At the GGA-PBEsol level, Sb replacing Si in 3C-silicon carbide [F-43m, no. 216] (sublattice concentration 1/16) shows a lattice constant a of 4.392 Å, a mean distance from the doped site to its 4 nearest neighbours of 2.077 Å and a change in volume per atom of 2.613 %.
At the GGA-PBE level, Hg replacing Pt in cubic PtAsCu6 [Fm-3m, no. 225] (sublattice concentration 1/4) shows a lattice constant a of 7.524 Å, a mean distance from the doped site to its 12 nearest neighbours of 2.707 Å and a change in volume per atom of 1.509 %.
At the GGA-PBEsol level, Cd replacing Hg in cubic CaHgBi [F-43m, no. 216] (sublattice concentration 1/8) shows a lattice constant a of 7.150 Å, a mean distance from the doped site to its 8 nearest neighbours of 3.108 Å and a change in volume per atom of 0.143 %.
At the PBE+D3(BJ) level, Se replacing S (next to 3 Hf) in trigonal HfSnS4 [P-3m1, no. 164] (sublattice concentration 1/16) shows a lattice constant a of 3.644 Å, a lattice constant c of 11.60 Å, a mean distance from the doped site to its 3 nearest neighbours of 2.673 Å and a change in volume per atom of 0.802 %.
According to PBE+D3(BJ), triclinic MoReS2Se2 [P1, no. 1] has a lattice constant a of 3.171 Å, a lattice constant b of 5.543 Å and a lattice constant c of 12.83 Å.
At the GGA-PBE level, orthorhombic LiC [Immm, no. 71] shows a lattice constant a of 3.627 Å, a lattice constant b of 4.829 Å and a lattice constant c of 5.367 Å. Measurements on LiC (Immm) find a = 3.656, b = 4.834, c = 5.442 Å (single crystal, powder X-ray diffraction, on the paper's own axes).
According to GGA-PBEsol, orthorhombic Hf2ZrTi2N5 [Imm2, no. 44] has a lattice constant a of 3.114 Å, a lattice constant b of 4.422 Å, a lattice constant c of 15.54 Å, a density of 9.529 g/cm³, a mean distance to the nearest neighbour of 2.166 Å and a shortest distance between two atoms of 2.095 Å.
At the r²SCAN level, Bi replacing Sn in hexagonal KSnAs [P63mc, no. 186] (sublattice concentration 1/8) shows a lattice constant a of 4.179 Å, a lattice constant c of 12.79 Å, a mean distance from the doped site to its 3 nearest neighbours of 2.803 Å and a change in volume per atom of 1.772 %.